{"formula": "TiW2Mn", "sg": "P4/nmm", "case": "+1.2% biaxial strain in the (001) plane", "xc": "DFT-PBEsol", "calculated band gap E_g [eV]": 0.00}
{"formula": "F₅LuZn", "sg": "C2/c", "xc": "PET-OMat-S (machine-learned potential)", "shear modulus (VRH average) [GPa]": 35.03, "isotropic Young's modulus in the Voigt–Reuss–Hill (VRH) scheme [GPa]": 93.38, "ν_H": 0.333, "polycrystalline longitudinal elastic wave velocity v_l [km s⁻¹]": 5.039, "isotropic aggregate V_S [km s⁻¹]": 2.521, "θ_D from the mean sound velocity [K]": 345.8}
{"formula": "Co₆Mn₅Ni", "sg": "Cmmm", "xc": "MACE-MPA-0 (machine-learned potential)", "atomic volume [Å³/atom]": 11.7}
{"formula": "hübnerite (manganese tungstate)", "xc": "SCAN", "hole eff. mass (directional harmonic avg.) [mₑ]": 0.997, "max. atomic spin moment m_s [μB]": 4.473, "experimental value": "ordered moment 4.42 μB (for Mn)"}
{"formula": "As₂AuSi₄", "sg": "C2/m", "case": "fixed AuSi₄P₂ cell", "xc": "r²SCAN+SOC", "calculated band gap E_g [eV]": 0.00}
{"formula": "C₄H₄Cl₂HgN₂O", "sg": "P2₁/c", "case": "at 4.5 GPa", "xc": "r²SCAN+D3(BJ)", "atomic volume [Å³/atom]": 11.1, "experimental value": "C4H4Cl2HgN2O (P21/c) at ambient pressure: volume 13.60 Å³/atom (295 K, diffraction)"}
{"formula": "Se2Te", "sg": "C2", "xc": "rev-vdW-DF2", "atomic volume [Å³/atom]": 27.5}
{"formula": "Eu₃Pt₄Sc", "sg": "P4/mmm", "xc": "DFT-HSE06", "total magnetic moment per atom [μ_B/atom]": 2.65}